DFT results

Compound & Space group & Case & experimental value & Method & Remark & Result \\
\hline
Pb4TeS2Se & Pmmm & - & - & DFT-PBEsol & - & highest Γ-point phonon frequency of the simulation cell 194.0 1/cm; VRH shear modulus G 28.41 GPa; Hill Young's modulus E$_H$ 71.87 GPa; Voigt-Reuss-Hill Poisson ratio ν$_{VRH}$ 0.265; speed of sound (longitudinal, polycrystalline) 3.401 km s⁻¹; aggregate shear-wave velocity V$_S$ 1.923 km s⁻¹ \\
β-MgCl$_2$ & - & two-dimensional crystal, 1L nanosheet & - & r²SCAN+D3(BJ) & - & ionisation energy 8.63 eV \\
Sn3Si2 & R-3m & neutral Sn vacancy (site 3 of 3), 30-atom cell, Sn-rich & - & DFT-PBE & - & energy of formation 1.18 eV \\
Hf$_3$S$_5$Se & Cm & two-dimensional crystal, 2L & - & PET-OMat-S+D3(BJ) (machine-learned potential) & - & cleavage energy 0.42 J/m2 \\
fcc Al & - & (110)-oriented surface, 4.3 Å thin film & work function 4.28 eV (fcc, (110) face) & rSCAN & - & work function Φ 4.32 eV \\
B3 BeTe & - & (110)-oriented surface, 11.9 Å thin film & - & LAK & - & EA 3.17 eV \\
Ca$_2$MgCdF$_8$ & Pmm2 & - & - & DFT-HSE06 & doubtful: it includes the strain energy of another functional's geometry & mixing energy relative to CaCdF$_4$ and CaMgF$_4$ in the Pmmn structure 7.783 meV atom⁻¹ \\
TlYS$_2$ & R-3m & (11-20)-oriented surface, 5.9 Å thin film & - & SevenNet-0 (machine-learned potential) & - & surface formation energy 0.70 J/m2 \\
InP & P4/nmm & two-dimensional crystal, 2L & - & PBE+D3(BJ) & doubtful & D(E$_F$) 0.165 states/eV per atom \\
GaAl2AsP2 & Imm2 & - & - & PBE+D3 & - & atomic volume 21.5 Å³/atom \\
AuNiSb2 & P-3m1 & (11-20) surface, 6.3 Å film & - & optB88-vdW & doubtful: it includes the strain energy of another functional's geometry & surface formation energy 0.89 J/m2 \\
Hf$_3$S$_2$Se$_2$Te$_2$ & - & two-dimensional crystal & - & DFT-PBE & doubtful & work function Φ 4.89 eV \\